DFT results

Calculations on GeSe$_{3}$Sn (P2$_{1}$/c) with r²SCAN+rVV10 yield a nearest neighbours (Ge–Se) of 2.34 Å and a nearest neighbours (Sn–Se) of 2.78 Å.
Calculations on BiSbSe$_{2}$Te (R3m) with r²SCAN+rVV10 yield a bulk modulus of 34 GPa. In experiments on BiSbSe2Te (alloy, R-3m), the bulk modulus is 46.5 GPa (high-pressure X-ray diffraction).